Simulation summary

Compound	Symmetry	Case	Theory	Result	measured
WMoS4	-	2D slab, uniaxially strained in-plane by +1%, normal to a shortest lattice vector	DFT-r2SCAN	transverse strain in the plane -0.239 %	-
monoclinic Ag6STeI2	C2, monoclinic	ε_[001] = -1.5%, uniaxial	DFT-PBE	calculated band gap 0.38 eV	-
In2Te3	-	sheet, on the lattice of Sb2Te3	DFT-HSE06	electron affinity 3.75 eV	-
tetragonal Fe2Co3Ni3	P4mm, tetragonal	+1% [001] uniaxial strain, lateral dimensions fixed	DFT-PBEsol	mean distance to the nearest neighbour 2.462 Å; shortest distance from Fe to its first shell of neighbours 2.455 Å; longest distance from Fe to its first shell of neighbours 2.497 Å	-
tetragonal GaAlP2	P-4m2, tetragonal	-	optB88-vdW	volume 20.9 Å³/atom	-
B6N5P	Amm2	-	GFN1-xTB (tight binding)	volume 9.7 Å³/atom	-
orthorhombic tridymite (silica)	C2221, orthorhombic	ε_[010] = +1.5%, uniaxial	Tersoff (force field)	volume 15.7 Å³/atom	unstrained SiO2 (C2221): volume = 15.08 Å³/atom (diffraction)
monoclinic Sc2GaAlO6	Cm, monoclinic	-	DFT-PBEsol	shortest distance from O to its first shell of neighbours 1.747 Å; longest distance from O to its first shell of neighbours 2.172 Å	-
monoclinic Pt3NiGeSi3	Pm, monoclinic	ε_[001] = +3%, uniaxial	PET-OMat-S (machine-learned potential)	energy relative to the unstrained cell 6.065 meV/atom; uniaxial stress, positive in tension 4.093 GPa	-
monoclinic PtCo3V2Si2	Pm, monoclinic	-	DFT-PBEsol	formation energy -0.38 eV/atom	-
PtPdSe4	P21/c	+3% uniaxial strain along [010], other dimensions held	DFT-r2SCAN	calculated smallest direct gap 0.835 eV	-
rock-salt zirconium nitride	-	-	PW91	volume 12.2 Å³/atom	volume = 11.99 Å³/atom (diffraction)